{"compound": "Ca2WInO6", "space_group": "#225", "method": "GGA-PBEsol", "volume per atom [Å3/atom]": 13.0}
{"compound": "LaY3Hf4O14", "space_group": "#166", "system": "biaxial ε∥ = -1.5%, (0001) plane", "method": "r²SCAN", "volume per atom [Å3/atom]": 13.0}
{"compound": "Ag9Zn", "space_group": "Pmmm", "method": "r²SCAN", "volume per atom [Å3/atom]": 17.0}
{"compound": "211 MAX phase Hf2AlC", "method": "r²SCAN+SOC", "volume per atom [Å3/atom]": 16.5}
{"compound": "Fe5Zn", "space_group": "#123", "method": "PET-OMat-S (machine-learned potential)", "volume per atom [Å3/atom]": 11.9}
{"compound": "Rb3KCu2As2", "space_group": "Pm", "method": "BEEF-vdW", "volume per atom [Å3/atom]": 32.6}
{"compound": "Ba2TlPCl2", "space_group": "P-6m2", "system": "-2.25% uniaxial strain along [1-100]", "method": "MACE-MPA-0 (machine-learned potential)", "volume per atom [Å3/atom]": 36.0}
{"compound": "AgZn2GaS4", "space_group": "C2", "method": "MACE-MPA-0 (machine-learned potential)", "volume per atom [Å3/atom]": 21.2}
{"compound": "C2N2S", "space_group": "#64", "method": "rVV10", "volume per atom [Å3/atom]": 19.0, "lab value": "C2N2S (Pbca): volume 18.88 Å³/atom (diffraction)"}
{"compound": "Ti3CrN4", "space_group": "R-3m", "method": "GGA-PBEsol", "volume per atom [Å3/atom]": 9.1}
{"compound": "La2FeIr4Sn3", "space_group": "#115", "method": "GGA-PBEsol", "volume per atom [Å3/atom]": 20.5}
{"compound": "HfSSe", "space_group": "#12", "system": "at p = 3 GPa", "method": "rev-vdW-DF2", "volume per atom [Å3/atom]": 21.8}
{"compound": "9R-BaRuO3", "space_group": "R-3m", "system": "-1% biaxial strain in the (0001) plane", "method": "GGA-PBEsol", "volume per atom [Å3/atom]": 13.2, "lab value": "unstrained BaRuO3 (R-3m): volume 13.78 Å³/atom (diffraction)"}
{"compound": "U3Si", "space_group": "#139", "method": "MACE-MPA-0 (machine-learned potential)", "volume per atom [Å3/atom]": 18.9, "lab value": "U3Si (Pm-3m): volume 20.52 Å³/atom (diffraction)"}
{"compound": "PtPd2Al", "space_group": "P4/mmm", "method": "rMS-RPBEl", "volume per atom [Å3/atom]": 14.5}
{"compound": "C6H10S2", "space_group": "#14", "system": "biaxial ε∥ = -0.75%, (001) plane", "method": "rVV10", "volume per atom [Å3/atom]": 10.4}
{"compound": "Na2ScInCl6", "space_group": "#146", "system": "R3 chemical order, 38% hetero-pairs", "method": "GGA-PBEsol", "volume per atom [Å3/atom]": 26.4}
{"compound": "Sr4Sn3Si", "space_group": "#25", "method": "GGA-PBEsol", "volume per atom [Å3/atom]": 32.0}
{"compound": "Pb2STe", "space_group": "R-3m", "system": "R3m order with 50% unlike pairs", "method": "GGA-PBEsol", "volume per atom [Å3/atom]": 29.3}
{"compound": "Cd4SeSPo2", "space_group": "C2", "method": "GGA-PBEsol", "volume per atom [Å3/atom]": 31.4}
{"compound": "Fe14AlSn", "space_group": "#65", "method": "GGA-PBEsol", "volume per atom [Å3/atom]": 11.6}
{"compound": "MgV3N", "space_group": "#221", "method": "GGA-PBEsol", "volume per atom [Å3/atom]": 12.4}
{"compound": "Co6PtPd", "space_group": "#123", "system": "ε_[110] = +1.2%, uniaxial", "method": "GGA-PBEsol", "volume per atom [Å3/atom]": 11.7}
{"compound": "fluorite-type PtSn2", "system": "biaxial ε∥ = +1.5%, (111) plane", "method": "optB88-vdW", "volume per atom [Å3/atom]": 23.7, "lab value": "unstrained PtSn2 (Fm-3m): volume 22.25 Å³/atom (diffraction)"}
{"compound": "Ge7C", "space_group": "#25", "method": "GGA-PBEsol", "volume per atom [Å3/atom]": 19.8}
{"compound": "MnBBiO", "space_group": "#26", "method": "GGA-PBEsol", "volume per atom [Å3/atom]": 17.0}
{"compound": "P2Ir2O7", "space_group": "#227", "method": "r²SCAN", "volume per atom [Å3/atom]": 10.6}
{"compound": "RbBr3", "space_group": "R-3m", "method": "WC", "volume per atom [Å3/atom]": 48.5}
{"compound": "Sn2As2Te5", "space_group": "#156", "system": "P3m1 chemical order, 36% hetero-pairs", "method": "rev-vdW-DF2", "volume per atom [Å3/atom]": 30.1}
{"compound": "Al9In3N2", "space_group": "#164", "method": "HSE06", "volume per atom [Å3/atom]": 17.5}
{"compound": "Cd2Hg2STe3", "space_group": "#160", "method": "GGA-PBEsol", "volume per atom [Å3/atom]": 32.0}
{"compound": "RaO", "space_group": "F-43m", "method": "HSE06", "volume per atom [Å3/atom]": 28.3}